Crystal; Space group; Case; measured; Functional; Remark; top zone-centre optical mode [1/cm]
ordered K₀.₅Na₀.₅MgAs; P4mm; -; -; PBEsol; without LO-TO splitting; 300
MgZn₂S₂Se; P3m1; -; -; PET-MAD-S 1.6 (machine-learned potential); without LO-TO splitting; 362
ZnO (zinc oxide); P4₂/mnm; -; ZnO (P63mc): highest zone-centre phonon = 552 cm⁻¹ (the silent B1 mode, at 10 K, by inelastic neutron scattering, on a single crystal); LDA+U; without LO-TO splitting; 618
LaAgO3; R-3c; -; -; r2SCAN; without LO-TO splitting; 567
GaSeF; P2₁/m; -; -; rVV10; without LO-TO splitting; 583
Sb₃GaN₂As₂; Amm2; -; -; PBEsol; without LO-TO splitting; 466
Pb₂Ge₃C; Cm; at a pressure of 4 GPa; -; PBEsol; without LO-TO splitting; 634
Rb₄HCl₂Br; P2/m; -; -; r2SCAN+D4; without LO-TO splitting; 476
MgLuCu₂; Fm3̄m; -; -; SevenNet-l3i5 (machine-learned potential); without LO-TO splitting; 231
Pd₂AuAgSn; P3m1; -; -; PBEsol; without LO-TO splitting; 201
V3Zn6Al2Ga; C2/m; at 4 GPa; -; PET-OMAD-S (machine-learned potential); without LO-TO splitting; 363
CsKTe; F4̄3m; -; -; PET-OMat-S+D3(BJ) (machine-learned potential); without LO-TO splitting; 88